Simulation summary

Q: What does r2SCAN give for Ag2Pd(NO2)4 (P2_1/c, #14)?
A: The atomic volume is 13 Å3/atom.

Task: estimate the r2SCAN+rVV10 result for C7H5ONS (P21).
Answer: atomic volume 11 Å3/atom
Experimentally, it has a volume of 10.97 Å³/atom (165 K, diffraction).

Q: What does r2SCAN give for ordered Ag2In2.5Ga0.5 (C2/m, #12)?
A: The atomic volume is 22 Å3/atom.

Task: estimate the r2SCAN+U result for Ce2Ta2O7Cl2 (C2/m, #12).
Answer: atomic volume 15 Å3/atom

Q: What does r2SCAN+rVV10 give for C26H24Cl2FeN8O10S2 (P-1)?
A: The atomic volume is 10 Å3/atom.

Q: What does r2SCAN give for Fe6CoPd12 (R-3, #148)?
A: The atomic volume is 14 Å3/atom.

Task: estimate the r2SCAN result for Fe3Ni2Pt4 (C2/m, #12).
Answer: atomic volume 13 Å3/atom

Task: estimate the r2SCAN+U result for K2Na4Fe2O5 (P4_2/mnm, #136).
Answer: atomic volume 16 Å3/atom

Q: What does r2SCAN give for NiRh6Ir (P4/mmm)?
A: The atomic volume is 13 Å3/atom.

Q: What does r2SCAN give for Y5RuZn4 (P4/mmm, #123)?
A: The atomic volume is 22 Å3/atom.

Task: estimate the r2SCAN+rVV10 result for Cs3Rb2BaI6 (C2/m, #12).
Answer: atomic volume 51 Å3/atom

Task: estimate the r2SCAN result for CaRuSb2 (P4/nmm, #129).
Answer: atomic volume 24 Å3/atom

Q: What does r2SCAN give for Sr2Pd3ZnSb4 (P-4m2, #115)?
A: The atomic volume is 24 Å3/atom.

Task: estimate the r2SCAN result for Y2AuGa3 (Fmmm).
Answer: atomic volume 21 Å3/atom

Task: estimate the r2SCAN result for LaMnAl4 (Cmcm).
Answer: atomic volume 20 Å3/atom

Task: estimate the r2SCAN+rVV10 result for K2U2ZrS6 (C2/m).
Answer: atomic volume 27 Å3/atom

Task: estimate the r2SCAN result for VRhGe (Pnma, #62).
Answer: atomic volume 15 Å3/atom

Task: estimate the r2SCAN+U result for Ba2MoF7 (P1, #1).
Answer: atomic volume 16 Å3/atom

Task: estimate the r2SCAN result for CeGdO2S (P3m1, #156).
Answer: atomic volume 18 Å3/atom

Q: What does r2SCAN+rVV10 give for Rb3AuAt2 (Immm, #71)?
A: The atomic volume is 48 Å3/atom.

Task: estimate the r2SCAN result for Pd2RhTe4 (C2/m).
Answer: atomic volume 23 Å3/atom

Task: estimate the r2SCAN+rVV10 result for K2ScInI6 (R3, #146).
Answer: atomic volume 43 Å3/atom

Q: What does r2SCAN give for Be2(BO3)Cl (R-3c, #167)?
A: The atomic volume is 13 Å3/atom.

Q: What does r2SCAN give for FeCoIr2 (I4/mmm, #139)?
A: The atomic volume is 13 Å3/atom.

Q: What does r2SCAN give for Ti2MoIr (P4/mmm, #123)?
A: The atomic volume is 15 Å3/atom.

Task: estimate the r2SCAN+rVV10 result for La4GdSe5 (R-3m).
Answer: atomic volume 27 Å3/atom

Task: estimate the r2SCAN result for Ta3Mo2Rh (Cmmm, #65).
Answer: atomic volume 16 Å3/atom

Task: estimate the r2SCAN result for CuCo3S8 (R-3, #148).
Answer: atomic volume 14 Å3/atom

Q: What does r2SCAN give for Au8In2Bi (P-1, #2)?
A: The atomic volume is 20 Å3/atom.

Task: estimate the r2SCAN+rVV10 result for Y3TeBr7 (Cm).
Answer: atomic volume 35 Å3/atom

Q: What does r2SCAN give for CrFe3 (Pm-3n)?
A: The atomic volume is 12 Å3/atom.

Q: What does r2SCAN+U give for Ba2Sr6Cu3Co5O24 (P2, #3)?
A: The atomic volume is 12 Å3/atom.